CaPdGa2Si in Imm2 by r2SCAN meta-GGA → computed bandgap energy 0.00 eV
MgZrRu4 in F-43m by PBEsol+DMFT → computed bandgap energy 0.00 eV
CsRb3H4Se4 in P1, uniaxially strained by -3% along [100], zero transverse strain by HSE06 hybrid DFT → computed bandgap energy 3.67 eV
BaRuAs in P4/nmm, -1% biaxial strain in the (001) plane by WC (remark: doubtful: it relaxed to a cell whose proportions differ from the given one's by over 8%) → computed bandgap energy 0.00 eV
NbAs in I41md, +1.2% biaxial strain in the (100) plane by HISS+SOC → computed bandgap energy 0.00 eV [measured: unstrained NbAs (I41md): band gap 0 eV (metallic, no gap)]
full-Heusler Sr2AuBi by HSE06 hybrid DFT → computed bandgap energy 0.65 eV
SnPb4Ge5 in R3m by HSE06 hybrid DFT → computed bandgap energy 0.00 eV
Si2GeSn in Fmm2, at 1 GPa by TASK → computed bandgap energy 0.43 eV
InAgSSe in R-3m, same cell size and shape as YAgSSe by HSE06 hybrid DFT → computed bandgap energy 0.00 eV
TiPtS2Se2 in P-3m1, at 4.5 GPa by BEEF-vdW → computed bandgap energy 0.00 eV
AlBiTe2 in C2/c by SCAN+rVV10 → computed bandgap energy 0.00 eV
C in Fd-3m by DFT-LDA → computed bandgap energy 4.12 eV [measured: band gap 5.5 eV (diamond)]
CB4Cl6O in R3m, at a pressure of 3 GPa by DD-RSH-CAM → computed bandgap energy 6.89 eV
sodium antimony disulfide (NaSbS2) in R3m by HSE06 hybrid DFT → computed bandgap energy 1.29 eV [measured: NaSbS2 (monoclinic, C2/c): band gap 1.73 eV (powder, 300 K, UV-Vis diffuse reflectance)]
AlRhF6 in R-3, +3% [1-100] uniaxial strain by r2SCAN meta-GGA → computed bandgap energy 2.42 eV
Pb4S3Se in Pmmn by HSE06 hybrid DFT → computed bandgap energy 1.68 eV
TiPtHg in P4/nmm, +3.6% [100]/[001] shear strain by r2SCAN+SOC → computed bandgap energy 0.00 eV
NaPS2 in C2/c by AM05 → computed bandgap energy 1.28 eV
C2BiO3 in C2/m, -2.4% biaxial strain in the (100) plane by TASK → computed bandgap energy 2.95 eV
Li2TlPO4 in I-42m by HISS+SOC → computed bandgap energy 4.75 eV
LaCo2As2 in Fmmm by HSE06 hybrid DFT → computed bandgap energy 0.00 eV
TiCrN in P4/nmm by HSE06 hybrid DFT → computed bandgap energy 0.00 eV
Hf2ZrPbSe8 in P3m1 by HISS+SOC → computed bandgap energy 0.42 eV
ZnRh3 in I4/mmm by HISS → computed bandgap energy 0.00 eV